Calculated properties

(10-10) Ag3Li surface [#194], 9.8 Å film; PET-MAD-S 1.6 (machine-learned potential); E_surf: 0.86 J/m2
(001) TiGe2O6 surface [#5], 17.6 Å film; MS2; ionization energy: 8.33 eV
(100) NbTiO4 surface [#65], 6.7 Å film; PBE; mean nearest-neighbour distance: 1.911 Å; vertical distance between the film's topmost and bottommost nuclei: 6.264 Å; min. internuclear distance: 1.823 Å
3R-InSe; HSE06@PBE; calculated band gap: 0.85 eV; vs expt.: band gap = 1.22 eV (modulated reflectance at room temperature)
TaHfSe4, Cl-on-Se substitution (ClSe) (next to 1 Hf and 2 Ta) in a sheet, 12.5% Cl; PBE (remark: doubtful); electron work function: 4.99 eV
(11-20) Sn2SbCl surface [#166], 4.5 Å film; WC; EA: 4.11 eV
Co2PdPtSiGe3 [#6]; PBE; V/N: 14.6 A^3/atom
spinel-type AlFe2O4, Pb-on-Al substitution (PbAl), 1 in 4; PBEsol (remark: doubtful); energy of substitution: 5.77 eV
BAs [#194], free-standing 2D crystal, 3 layers; rVV10; cleavage energy: 0.38 J/m2
Cd2LiAg3 [#164]; PBEsol; V/N: 17.3 A^3/atom
ScCl3 [R-3], Zr substituting for Sc, 25% Zr; PBE+D3(BJ); net spin magnetic moment per cell: 1 Bohr magnetons; largest single-site spin moment (m_max): 0.458 Bohr magnetons
zinc-blende AlP [F-43m], neutral Al vacancy, 54-atom cell, P-rich; PBE; formation energy E_f: 3.66 eV
ordered SnS1.25Se0.75 [#156], neutral antisite Se on the Sn sublattice (SeSn) (site 2 of 4), 36-atom cell, from the pure elements; r2SCAN+rVV10 (remark: doubtful: it includes the strain energy of another functional's geometry); formation energy E_f: 2.18 eV
Zn2BVAs4 [#82]; PET-OMAD-S (machine-learned potential); V/N: 19.5 A^3/atom
(10-10) Pb5Sb surface [#155], 6.9 Å film; PBEsol; mean nearest-neighbour distance: 3.156 Å; vertical distance between the film's topmost and bottommost nuclei: 4.566 Å; min. internuclear distance: 3.055 Å
Al2Ga4SbPAs4 [#5]; PBEsol; average distance d_avg from P to the 4 nearest atoms: 2.401 Å; average distance d_avg from Sb to the 4 nearest atoms: 2.582 Å
AuAlGa [F-43m]; PBEsol+D3(BJ); DOS near EF (about ±0.2 eV): 0.290 states/eV per atom; mean Fermi velocity ⟨vF⟩: 11.59 10⁵ m/s
β-HgS [F-43m]; HSE06; calculated band gap: 0.51 eV; vs expt.: HgS (F-43m): optical gap = 0.54 eV (film, absorption edge from transmission and reflection)
SrZn2Sb2 [P-3m1], (11-20) surface, 6.8 Å film; PET-OMat-S (machine-learned potential); E_surf: 0.38 J/m2
ordered WS0.5SeTe0.5 [#156], neutral Te-site vacancy (VTe), 24-atom cell, from the pure elements; rev-vdW-DF2; formation energy E_f: 1.75 eV
ordered HfS1.5Se0.5 [#8], free-standing 2D crystal, 1 layer; PBE0@PBE; EA: 4.41 eV
w-BN [P63mc], (10-10) surface, 13.2 Å film; HSE06; calculated minimum direct energy gap: 6.141 eV; vs expt.: BN (hexagonal (layered), P63/mmc): smallest direct gap = 6.42 eV (film, 300 K, photocurrent excitation spectroscopy)
CsCl-type TlI [Pm-3m]; PET-MAD-S 1.6 (machine-learned potential); ΔHf: -0.88 eV atom⁻¹; vs expt.: TlI (Cmcm): formation enthalpy = -29.7 kcal/mol (298 K)
ordered Sn0.25Ge0.75S1.5Se0.5 [#1]; r2SCAN+D3(BJ); CBM effective mass: 0.45 m0
TiGeO4 [#65], Pd-on-Ge substitution (PdGe), 1 in 4; r2SCAN; length of lattice vector a: 6.405 Å; unit cell dimension b: 6.438 Å; lattice parameter c: 2.936 Å; mean dopant-site bond length (CN = 6): 1.983 Å; change in cell volume per atom: 1.615 %
TiVSiGe [Cm]; PBEsol; calculated density: 5.808 g cm⁻³; mean nearest-neighbour distance: 2.591 Å; length of lattice vector a: 5.708 Å; unit cell dimension b: 8.117 Å; lattice parameter c: 5.692 Å; cell angle beta (conventional cell): 120.1 deg
wurtzite ZnTe [P63mc]; PBEsol; V/N: 27.7 A^3/atom; vs expt.: volume = 27.59 Å³/atom (diffraction)
SiTeS [#24]; PW91; CBM effective mass: 0.52 m0
HfC [P63mc], B substituting for C (4-fold site), 1 in 16; PBEsol; length of lattice vector a: 3.754 Å; lattice parameter c: 9.277 Å; mean dopant-site bond length (CN = 4): 2.376 Å; change in cell volume per atom: -0.028 %
(10-10) NiAs-type PbPt surface, 11.4 Å film; PBE; E_surf: 0.56 J/m2
(010) ordered Ta0.5Nb0.5As0.5P0.5 surface [#7], 9.6 Å film; RPBE; EA: 3.83 eV
(010) GeSc2SeTe3 surface [#44], 8.8 Å film; BLYP (remark: doubtful: it includes the strain energy of another functional's geometry); E_surf: 0.14 J/m2